Calculated properties

1. SiO2 (space group I41/amd): LAK volume 9 Å³ per atom; vs lab value: SiO2 (P3121): volume = 12.58 Å³/atom (diffraction)
2. ScLaB2O6 (space group R-3), -1.5% uniaxial strain along [11-20]: vdW-DF-C09 volume 12 Å³ per atom